Sr3LuAlO6 (R-3c) / r²SCAN (remark: without LO-TO splitting) / highest zone-center phonon 626 cm-1
NaBeP (P63/mmc), temperature: 300 / Boltzmann equation in r2SCAN / mean lattice thermal conductivity at 300 K by the Boltzmann equation in r2SCAN 15.81 W/(m K) / lattice thermal conductivity in r2SCAN at 300 K in the worst direction 5.32 W/(m K) / ratio of the lattice thermal conductivity in r2SCAN at 300 K in the best direction to that in the worst 4.0 / mean width of the phonons, as a share of their frequency, in r2SCAN at 300 K 0.9 % / share of the lattice thermal conductivity that is tunnelling between modes at 300 K by the Boltzmann equation in r2SCAN 1 %
ScO(OH) (R3m) / GW (G0W0@r2SCAN) / theoretical band gap 7.86 eV
Mo3B4 (Immm) / r²SCAN / root-mean-square Fermi velocity 5.52 10⁵ m/s
AgBr3 (R-3m) / vdW-DF3-opt2 / magnetic moment 0.00 μB/atom
ilmenite NaBiO3 (R-3) / r2SCAN, with polar phonons by Feynman's polaron / mass of the electrons' large polaron 0.515 mₑ
AuAlGeSe4 (C2) / HSE / theoretical band gap 2.09 eV
Ge3Si2O9 (C2) / r2SCAN+rVV10 / density 3.43 g/cm³ / cohesive energy 5.59 eV/atom
AgBiGe3Te5 (R3m) / r2SCAN+rVV10 / formation energy -0.08 eV/atom
PtSiS (Pmn21) / r²SCAN / density 8.41 g/cm³ / energy above competing phases 39 meV/atom / cohesive energy 5.22 eV/atom
ZrCl (R-3m) / HSE / theoretical band gap 0.00 eV
La3GaN (Pm-3m) / r2SCAN+rVV10 / volume 25.8 Å³/atom
CuScSe2 (P3m1) / r2SCAN, for one domain at 0 K / size of the longitudinal piezoelectric coefficient d along c 0.6 pC/N
Li2AuPS4 (C2) / DD-r2SCANH with spin-orbit coupling / excess of the least direct gap over the band gap by DD-r2SCANH 0.43 eV
SrSn4As5 (R-3m) / r2SCAN, for the best-conducting or the mean polarisation / energy of the lowest plasmon for the best-conducting or the mean polarisation 15.32 eV
2H-MoSe2 (P63/mmc) / r2SCAN+D4, averaged at 300 K / mean hole mass 1.16 mₑ [measured: MoSe2 (P63/mmc): hole mass 0.6 m_e (monolayer, 80 K, micro-ARPES)]
LiNi2Al (Fm-3m) / GGA-PBEsol / formation energy -0.37 eV/atom
KTl2Bi (Fm-3m) / r2SCAN+rVV10, from the optical spectrum / plasma energy of the free electrons 2.47 eV
SiH2 (Pnma) / r2SCAN+rVV10 / formation energy 0.03 eV/atom
Pt2Al3 (P-3m1) / r²SCAN / magnetic moment 0.00 μB/atom
TiTaCAs (P-3m1) / r²SCAN / density 9.54 g/cm³ / cohesive energy 6.66 eV/atom / states at Fermi level 0.184 per eV per atom
Ca2(CN2)F2 (P-1) / HSE (remark: without LO-TO splitting) / highest zone-center phonon 2070 cm-1
CsAgSnF6 (P312) / HSE / theoretical least direct gap 4.64 eV
LaPd2Si2 (I4/mmm) / r²SCAN / density 7.41 g/cm³ / energy above competing phases -44 meV/atom / cohesive energy 5.25 eV/atom / states at Fermi level 0.46 per eV per atom
Zr3Ti2Ir3N (P63/mcm) / a learned potential, which relaxed it where DFT didn't / volume, as a learned potential alone relaxes it 15.70 Å³ per atom / formation energy, as a learned potential alone relaxes it -1.088 eV per atom / energy above rivals, as a learned potential alone relaxes it 5 meV per atom
K3SbTe4 (I-43m) / HSE / theoretical least direct gap 1.01 eV
TlSe (Fm-3m) / r²SCAN / states at Fermi level 0.566 per eV per atom
cubic ZrN / r²SCAN / formation energy -1.94 eV/atom [measured: formation enthalpy -87 kcal/mol (298 K)]
EuSnCl4 (P4/mmm) / the free ion's multiplets / free f ion's effective moment at 300 K 7.9 μB
Sc2AsSe (R-3m) / GGA-PBEsol / resistivity at 300 K 18.0 μΩ cm
Cs2PoBr6 (Fm-3m), start: HSE06 / GW (G0W0@HSE06) / theoretical band gap 4.24 eV
Ca2PtAg (Fm-3m) / r2SCAN, from the optical spectrum / plasma energy of the free electrons 5.35 eV